[DFT (PBEsol)] AgCuAlInS4 (I-4): V/N = 20.7 Å3/atom
[EAM (force field)] FeNi3 (I4/mmm, tetragonal): V/N = 11.1 Å3/atom; vs experimental value: FeNi3 (Pm-3m): volume = 11.14 Å³/atom (diffraction)
[SCAN+rVV10] AgO2F (C222_1, orthorhombic): V/N = 12.4 Å3/atom
[DFT (r2SCAN)] V5Pd (P4/mmm), +1.6% biaxial strain in the (001) plane: V/N = 13.8 Å3/atom